Simulation summary

formula & space group & experiment & functional & remark & result \\
\hline
sodium lithium mercury telluride NaLiHgTe$_2$ & No. 115 & - & PET-OMAD-S (machine-learned potential) & - & shear modulus (Hill average) 11.76 GPa; Young's modulus (Hill average) 31.08 GPa; elastic constant C11 47.22 GPa; elastic constant C12 15.02 GPa; elastic constant C13 22.87 GPa; elastic constant C33 45.17 GPa \\
GaAlN2 & P3m1 & - & SevenNet-l3i5 (machine-learned potential) & - & shear modulus (Hill average) 103.3 GPa; Young's modulus (Hill average) 260.5 GPa; elastic constant C11 333.0 GPa; elastic constant C12 128.0 GPa; elastic constant C13 90.15 GPa; elastic constant C33 351.1 GPa \\
tungsten iridium oxide WIr$_3$O$_8$ & No. 65 & - & MACE-MPA-0 (machine-learned potential) & - & shear modulus (Hill average) 74.93 GPa; Young's modulus (Hill average) 204.2 GPa \\
PbNbSi$_2$Ge$_4$ & No. 6 & - & SevenNet-l3i5 (machine-learned potential) & - & shear modulus (Hill average) 18.70 GPa; Young's modulus (Hill average) 50.73 GPa; Poisson's ratio (Hill average) 0.356; longitudinal speed of sound in a polycrystal 3.683 km/s; transverse speed of sound in a polycrystal 1.740 km/s; elastic Debye temperature 208.9 K \\
TiTaMoCo9 & P4mm & - & SevenNet-0 (machine-learned potential) & - & shear modulus (Hill average) 58.77 GPa; Young's modulus (Hill average) 161.1 GPa; elastic constant C11 260.6 GPa; elastic constant C12 192.7 GPa; elastic constant C13 181.0 GPa; elastic constant C33 237.3 GPa \\
zinc blende Si$_{0.5}$Ge$_{0.5}$ & No. 216 & - & LAK & - & shear modulus (Hill average) 65.44 GPa; Young's modulus (Hill average) 154.7 GPa; energy relative to the R-3m structure 10.59 meV/atom \\
Ag$_2$CuIn intermetallic & No. 25 & - & SevenNet-l3i5 (machine-learned potential) & - & shear modulus (Hill average) 14.46 GPa; Young's modulus (Hill average) 41.27 GPa \\
NaCl-type cesium fluoride & - & shear modulus 9.61 GPa (NaCl structure, polycrystal, 298 K, Voigt-Reuss-Hill average of single-crystal constants, from single-crystal elastic constants), Young's modulus 25.41 GPa (NaCl structure, polycrystal, 298 K, Voigt-Reuss-Hill average of single-crystal constants, from single-crystal elastic constants), C11 44.06 GPa (NaCl structure), C12 15.4 GPa (rocksalt), C44 8 GPa (rocksalt, 298 K, room-temperature data) & r2SCAN & - & shear modulus (Hill average) 10.66 GPa; Young's modulus (Hill average) 28.13 GPa; elastic constant C11 50.92 GPa; elastic constant C12 13.35 GPa; elastic constant C44 7.16 GPa \\
rock salt tin selenide & No. 225 & SnSe (α, Pnma): shear modulus 16 GPa, Young's modulus 39 GPa, Poisson's ratio 0.22 & LDA & - & shear modulus (Hill average) 34.94 GPa; Young's modulus (Hill average) 87.95 GPa; elastic constant C11 160.6 GPa; elastic constant C12 10.80 GPa; elastic constant C44 19.79 GPa; Poisson's ratio (Hill average) 0.259 \\
germanium (Ge) & - & shear modulus 53.82 GPa (298 K, quasi-isotropic), Young's modulus 132 GPa, C11 124 GPa (diamond, 298 K, ultrasound), C12 48.23 GPa (single crystal, 298 K), C44 67 GPa (cubic, single crystal, 298 K, adiabatic), Poisson's ratio 0.278 (diamond cubic, 125 to 375 K) & PBE & - & shear modulus (Hill average) 44.22 GPa; Young's modulus (Hill average) 106.3 GPa; elastic constant C11 104.1 GPa; elastic constant C12 37.31 GPa; elastic constant C44 53.39 GPa; Poisson's ratio (Hill average) 0.202 \\
Ca4AsBiO & I4mm & - & MACE-MPA-0 (machine-learned potential) & - & shear modulus (Hill average) 31.51 GPa; Young's modulus (Hill average) 76.57 GPa; elastic constant C11 89.71 GPa; elastic constant C12 28.29 GPa; elastic constant C13 21.39 GPa; elastic constant C33 82.59 GPa \\
scandium zirconium oxide Sc$_2$Zr$_2$O$_7$ & No. 227 & - & r2SCAN+D3(BJ) & - & shear modulus (Hill average) 87.73 GPa; Young's modulus (Hill average) 226.8 GPa; elastic constant C11 348.3 GPa; elastic constant C12 98.93 GPa; elastic constant C44 69.12 GPa \\
Al3Sb2Bi & I-4m2 & - & PET-OMat-S (machine-learned potential) & - & shear modulus (Hill average) 26.38 GPa; Young's modulus (Hill average) 66.09 GPa; elastic constant C11 84.52 GPa; elastic constant C12 15.74 GPa; elastic constant C13 32.72 GPa; elastic constant C33 69.18 GPa \\
WMo6 & Fmmm & - & PET-MAD-S 1.6 (machine-learned potential) & - & shear modulus (Hill average) 104.3 GPa; Young's modulus (Hill average) 262.8 GPa; Poisson's ratio (Hill average) 0.260; longitudinal speed of sound in a polycrystal 5.316 km/s; transverse speed of sound in a polycrystal 3.028 km/s; elastic Debye temperature 399.0 K \\
ordered AuGa$_{0.5}$Al$_{0.5}$O$_2$ & No. 164 & - & SevenNet-l3i5 (machine-learned potential) & - & shear modulus (Hill average) 57.61 GPa; Young's modulus (Hill average) 155.1 GPa; elastic constant C11 243.3 GPa; elastic constant C12 111.0 GPa; elastic constant C13 112.5 GPa; elastic constant C33 384.5 GPa \\
WZ indium phosphide & - & InP (F-43m): shear modulus 33 GPa, Young's modulus 86 GPa & CHGNet 0.3.0 (machine-learned potential) & - & shear modulus (Hill average) 11.61 GPa; Young's modulus (Hill average) 31.73 GPa; elastic constant C11 54.34 GPa; elastic constant C12 35.76 GPa; elastic constant C13 30.34 GPa; elastic constant C33 57.03 GPa \\
Pb$_3$C$_2$Ge & No. 156 & - & PET-OMat-S (machine-learned potential) & - & shear modulus (Hill average) 18.73 GPa; Young's modulus (Hill average) 50.29 GPa; elastic constant C11 78.12 GPa; elastic constant C12 31.20 GPa; elastic constant C13 46.30 GPa; elastic constant C33 77.26 GPa \\
Li2TaNbO6 & P4/m & - & MACE-MPA-0 (machine-learned potential) & - & shear modulus (Hill average) 92.70 GPa; Young's modulus (Hill average) 227.9 GPa; elastic constant C11 223.2 GPa; elastic constant C12 96.18 GPa; elastic constant C13 57.44 GPa; elastic constant C33 423.1 GPa \\
ordered Cd$_{0.8}$Hg$_{0.2}$Se & No. 119 & - & Stillinger-Weber (force field) & - & shear modulus (Hill average) 28.41 GPa; Young's modulus (Hill average) 72.34 GPa; elastic constant C11 93.90 GPa; elastic constant C12 27.62 GPa; elastic constant C13 37.91 GPa; elastic constant C33 83.59 GPa \\
VZn$_3$ intermetallic & No. 221 & - & SevenNet-0 (machine-learned potential) & - & shear modulus (Hill average) 38.57 GPa; Young's modulus (Hill average) 104.5 GPa; elastic constant C11 148.7 GPa; elastic constant C12 104.8 GPa; elastic constant C44 56.22 GPa; Poisson's ratio (Hill average) 0.354 \\
In$_3$P$_2$Sb & No. 119 & - & PBEsol & doubtful & shear modulus (Hill average) 23.70 GPa; Young's modulus (Hill average) 62.47 GPa; elastic constant C11 88.82 GPa; elastic constant C12 38.30 GPa; elastic constant C13 45.37 GPa; elastic constant C33 79.88 GPa \\
magnesium calcium zinc oxide MgCaZnO$_3$ & No. 156 & - & MACE-MPA-0 (machine-learned potential) & - & shear modulus (Hill average) 26.22 GPa; Young's modulus (Hill average) 71.60 GPa; elastic constant C11 137.2 GPa; elastic constant C12 65.72 GPa; elastic constant C13 55.95 GPa; elastic constant C33 167.5 GPa \\
tungsten niobium oxide WNbO$_4$ & No. 65 & - & CHGNet 0.3.0 (machine-learned potential) & doubtful: it relaxed to a cell whose proportions differ from the given one's by over 8% & shear modulus (Hill average) 38.88 GPa; Young's modulus (Hill average) 108.0 GPa; Poisson's ratio (Hill average) 0.389; longitudinal speed of sound in a polycrystal 5.338 km/s; transverse speed of sound in a polycrystal 2.277 km/s; elastic Debye temperature 329.5 K \\
monoclinic hafnium oxide & - & shear modulus 109.2 GPa (powder, sonic resonance at room temperature), Young's modulus 246 GPa (monoclinic, ceramic, 298 K), Debye temperature 484 K (polycrystal, from elastic constants, from sonic-resonance elastic moduli); HfO2 (phase not stated): Poisson's ratio 0.25 (bulk value) & MACE-MPA-0+D3(BJ) (machine-learned potential) & - & shear modulus (Hill average) 89.67 GPa; Young's modulus (Hill average) 233.1 GPa; Poisson's ratio (Hill average) 0.300; longitudinal speed of sound in a polycrystal 5.579 km/s; transverse speed of sound in a polycrystal 2.983 km/s; elastic Debye temperature 438.7 K \\
ordered In$_{0.5}$Ga$_{0.5}$As & No. 156 & - & PET-OMat-S+D3(BJ) (machine-learned potential) & - & shear modulus (Hill average) 29.43 GPa; Young's modulus (Hill average) 76.01 GPa; elastic constant C11 101.5 GPa; elastic constant C12 47.23 GPa; elastic constant C13 30.09 GPa; elastic constant C33 128.8 GPa \\
CdZn$_2$Hg$_3$S$_3$Se$_3$ & No. 157 & - & PET-OMAD-S (machine-learned potential) & - & shear modulus (Hill average) 18.17 GPa; Young's modulus (Hill average) 49.37 GPa; elastic constant C11 83.04 GPa; elastic constant C12 48.91 GPa; elastic constant C13 40.00 GPa; elastic constant C33 101.3 GPa \\
tellurium (Te) & No. 152 & shear modulus 16.67 GPa (A8, approximate), Young's modulus 41 GPa, C11 34.4 GPa (single crystal), C12 8.6 GPa (trigonal, single crystal, constant electric field), C13 24.9 GPa (trigonal, single crystal, constant electric field), C33 71.7 GPa (single crystal) & LDA & doubtful & shear modulus (Hill average) 26.15 GPa; Young's modulus (Hill average) 64.78 GPa; elastic constant C11 61.09 GPa; elastic constant C12 15.04 GPa; elastic constant C13 37.83 GPa; elastic constant C33 97.23 GPa \\
potassium strontium arsenide K$_5$Sr$_2$As$_3$ & No. 139 & - & MACE-MPA-0 (machine-learned potential) & - & shear modulus (Hill average) 10.59 GPa; Young's modulus (Hill average) 26.59 GPa; elastic constant C11 32.37 GPa; elastic constant C12 17.17 GPa; elastic constant C13 9.11 GPa; elastic constant C33 29.31 GPa \\
Ge3SSe2 & P-3m1 & - & MACE-MPA-0 (machine-learned potential) & - & shear modulus (Hill average) 32.81 GPa; Young's modulus (Hill average) 84.08 GPa; elastic constant C11 106.0 GPa; elastic constant C12 34.76 GPa; elastic constant C13 51.65 GPa; elastic constant C33 88.28 GPa \\
rock salt cadmium selenide & - & CdSe (P63mc): shear modulus 15.3 GPa, Young's modulus 50 GPa, Poisson's ratio 0.37 & r2SCAN & - & shear modulus (Hill average) 32.82 GPa; Young's modulus (Hill average) 85.23 GPa; elastic constant C11 119.8 GPa; elastic constant C12 45.68 GPa; elastic constant C44 30.26 GPa; Poisson's ratio (Hill average) 0.298 \\
BaMnPbBi & Imm2 & - & PET-OMat-S (machine-learned potential) & doubtful: it relaxed to a cell whose proportions differ from the given one's by over 8% & shear modulus (Hill average) 12.93 GPa; Young's modulus (Hill average) 33.92 GPa; Poisson's ratio (Hill average) 0.311; longitudinal speed of sound in a polycrystal 2.500 km/s; transverse speed of sound in a polycrystal 1.308 km/s; elastic Debye temperature 135.2 K \\
MgRb$_2$C$_2$O$_6$ & No. 166 & - & MACE-MPA-0 (machine-learned potential) & - & shear modulus (Hill average) 24.26 GPa; Young's modulus (Hill average) 63.01 GPa; Poisson's ratio (Hill average) 0.298; longitudinal speed of sound in a polycrystal 4.975 km/s; transverse speed of sound in a polycrystal 2.666 km/s; elastic Debye temperature 368.3 K \\